Calculated properties

Silicon-site tin (site 2 of 3) in ordered Ge1.5Si1.5N4 in Pm (sublattice concentration 1/6) was studied in PBE, where its calculated largest energy gap near the Fermi level equals 2.901 eV and its calculated energy separation between the highest filled and lowest empty states equals 2.901 eV.
Within r2SCAN+D3(BJ), a neutral Ti-on-Sr antisite in Sr2TiSnO6 in I4/m (30-atom cell) is found to have a calculated largest energy gap near the Fermi level of 1.425 eV and a calculated energy separation between the highest filled and lowest empty states of 1.425 eV.
ordered Cd0.75Hg0.25Te in P-43m was studied in PBE0@PBE, where its calculated largest energy gap near the Fermi level equals 1.848 eV and its calculated energy separation between the highest filled and lowest empty states equals 1.848 eV. In the lab, Cd0.75Hg0.25Te (alloy, F-43m) shows an optical gap of 1.03 eV (film, electrodeposited, annealed at 300 C, optical absorption).
Oxygen-site fluorine (site 4 of 4) in CuGaW2O8 in P2 (sublattice concentration 1/16) was studied in PBEsol, where its calculated largest energy gap near the Fermi level equals 0.460 eV and its calculated energy separation between the highest filled and lowest empty states equals 0.000 eV.
A neutral O vacancy (site 2 of 6) in Ga3AlO6 in Cm (30-atom cell) was studied in PBEsol, where its calculated largest energy gap near the Fermi level equals 2.770 eV and its calculated energy separation between the highest filled and lowest empty states equals 2.770 eV. In experiments on Al0.5Ga1.5O3 (alloy, monoclinic beta, C2/m), the band gap is 5.15 eV (film, XPS energy loss onset).
Within HSE06@PBE, a neutral oxygen interstitial in silicon dioxide in C2 (24-site supercell) is found to have a calculated largest energy gap near the Fermi level of 7.101 eV and a calculated energy separation between the highest filled and lowest empty states of 7.101 eV. In experiments on undoped SiO2 (phase not stated), the band gap is 9.0 eV (indirect).
Within r2SCAN, HfSnO4 in I41md is found to have a calculated largest energy gap near the Fermi level of 3.034 eV and a calculated energy separation between the highest filled and lowest empty states of 3.034 eV.
Within PBEsol, tellurium-site iodine (site 2 of 2) in ordered GeTe0.5Se0.5 in R3m (sublattice concentration 1/8) is found to have a calculated largest energy gap near the Fermi level of 0.284 eV and a calculated energy separation between the highest filled and lowest empty states of 0.000 eV.
Within PBEsol, MgZn2O3 in P63mc is found to have a calculated largest energy gap near the Fermi level of 1.293 eV and a calculated energy separation between the highest filled and lowest empty states of 1.293 eV. Experiment gives MgZn2O3 (alloy, P63mc) a band gap of 3.99 eV (film, optical transmission).
ordered Sc0.6In0.4N in R-3m was studied in LDA, where its calculated largest energy gap near the Fermi level equals 1.089 eV and its calculated energy separation between the highest filled and lowest empty states equals 1.089 eV.
A neutral silicon-on-germanium antisite defect (site 3 of 4) in GeSi2 in Cm (36-site supercell) was studied in HSE06@PBE, where its calculated largest energy gap near the Fermi level equals 0.954 eV and its calculated energy separation between the highest filled and lowest empty states equals 0.954 eV.
ordered Mg0.25Zn0.75O in Pm-3m was studied in HSE06@PBE (remark: doubtful: the step to a band edge, which was taken from another method's bands, may not hold here), where its calculated largest energy gap near the Fermi level equals 2.764 eV and its calculated energy separation between the highest filled and lowest empty states equals 2.764 eV. Measurements on Mg0.25Zn0.75O (alloy, wurtzite, P63mc) find a band gap of 3.8 eV (film, 300 K, optical absorption).
Mo2SSe3 in P3m1 was studied in GFN1-xTB (tight binding) (remark: doubtful: it relaxed to a cell whose proportions differ from the given one's by over 8%), where its calculated largest energy gap near the Fermi level equals 0.798 eV and its calculated energy separation between the highest filled and lowest empty states equals 0.798 eV.
Zr substituting for Hf in HfSnS4 in P-3m1 (1 in 4) was studied in B3LYP, where its calculated largest energy gap near the Fermi level equals 2.267 eV and its calculated energy separation between the highest filled and lowest empty states equals 2.267 eV.
Within PBEsol, a neutral antimony-on-arsenic antisite defect (site 1 of 2) in B3As2Sb in P3m1 (24-site supercell) is found to have a calculated largest energy gap near the Fermi level of 0.632 eV and a calculated energy separation between the highest filled and lowest empty states of 0.632 eV.
Within PBEsol, a neutral O interstitial in WMoO4 in P-6m2 (24-atom cell) is found to have a calculated largest energy gap near the Fermi level of 0.543 eV and a calculated energy separation between the highest filled and lowest empty states of 0.543 eV.